Calculated properties

formula; space group; system; measured; theory; remark; volume [Å³ per atom]
OsFeSb3As; Pm; +1.5% uniaxial strain along [010]; -; PBEsol; -; 19.4
hexagonal gallium nitride; -; under uniaxial strain of -2% in the [11̄00] direction; unstrained GaN (P63mc): volume = 11.52 Å³/atom (diffraction); Stillinger-Weber (force field); -; 11.4
FeMnO₆Sc₂; R3, rhombohedral; -; -; PBE; not the ground state; 10.9
Ba₂BiO₆Ta; Amm2, orthorhombic; input geometry with Cm symmetry; -; MACE-MPA-0+D3(BJ) (machine-learned potential); -; 16.8
HfO₉Sn₃Zr₂; Cmmm, orthorhombic; -; -; SevenNet-l3i5 (machine-learned potential); -; 14.6
Fe₆Ge₃LiSi; R3m, rhombohedral; -; -; PBE; -; 12.7
O₄SiSn; Cmmm, orthorhombic; biaxially strained by -2% in the (001) plane; -; SCAN; -; 9.6
GeSSe₃Sn; Pm, monoclinic; -; -; PBE+D3(BJ); -; 23.0
BaTiS3; Amm2; -; BaTiS3 (P63/mmc): volume = 22.92 Å³/atom (diffraction); PBEsol; -; 21.8
GeSi₃; P3m1, trigonal; -; -; rSCAN; -; 20.7
AgW; Cmmm, orthorhombic; -; -; PBEsol; -; 16.1
Al₂N₅Sc₃; I4/mmm, tetragonal; -; -; LDA; -; 10.0